| crystal | space group | system | method | remark | magnetic moment [μB per atom] | observed |
|---|---|---|---|---|---|---|
| Ca2CrSbO6 | P21/c | - | HSE12s | - | 0.30 | saturation moment per atom 0.235 μB (polycrystal, 2 K, magnetization) |
| F₆IrK(112̄0) surface | R3̄m | 15.2 Å film | PBEsol | - | 0.25 | - |
| Au₇Pd₅ | - | (100) film, about 13 Å thick ({10-12} on the underlying hexagonal axes), with Ni for the outermost Au | HISS | - | 0.10 | - |
| Cr₂La₃N₆(101) surface | I4/mmm | 11.2 Å film | vdW-DF | doubtful | 0.17 | - |
| Co₂Fe₅Ni₅ | C2/m | - | BEEF-vdW | - | 1.61 | - |
| Eu2PBr | R-3m | - | PBEsol | - | 3.48 | - |
| CrIrNi | - | (010) film, about 8 Å thick (on the ordered crystal's own axes), with Mn for the outermost Cr | r²SCAN | doubtful | 0.62 | - |
| Al₃FeMn₂ | P4/mmm | - | HSE06 | doubtful: the cells may be in different spin or electronic states, so their differences needn't come from the stated change | 1.16 | - |